DFT results

Compound, Symmetry, System, Theory, Remark, Result, lab value
BiAuTe2, "R-3m, no. 166", -, LAK, doubtful: it includes the strain energy of another functional's geometry, enthalpy of formation -0.11 eV atom⁻¹, -
ScAg2Ga, "P4/mmm, no. 123", in the ScPd2Ga lattice, TM, -, electronic density of states near the Fermi level (within about 0.2 eV) 0.410 states/eV per atom; average Fermi velocity 5.516 10⁵ m/s, -
Mo2B, "P-31m, no. 162", -, DFT-LDA, -, mean atomic volume 12.7 Å^3/atom, Mo2B (I4/mcm): volume = 12.15 Å³/atom (diffraction)
GaBNP, "Pmc21, no. 26", "ε_[100] = -1.2%, uniaxial", evGW0@r2SCAN, -, theoretical Eg^dir 1.701 eV, -
sinoite (Si2N2O), -, -, r2SCAN meta-GGA, -, unit cell dimension a 8.888 Å; b 5.501 Å; cell length c 4.856 Å; D_calc 2.803 g/cm³; average nearest-neighbor distance 1.663 Å, "a = 8.871, b = 5.491, c = 4.85 Å (diffraction, on the paper's own axes), density = 2.81 g/cm³ (orthorhombic, theoretical (full) density)"
Sr2CaLaIr, "P4/mmm, no. 123", -, r2SCAN meta-GGA, -, theoretical VBM–CBM gap 0.00 eV, -
InGaPSb, "R3m, no. 160", "ε_[0001] = +3.6%, uniaxial", PET-OMat-S (machine-learned potential), -, lowest Γ-point phonon frequency excluding acoustic modes (imaginary reported as negative) 33.93 cm⁻¹, -
PbCd3S4, "I-42m, no. 121", -, DFT-LDA, -, CBM effective mass 0.62 m0, -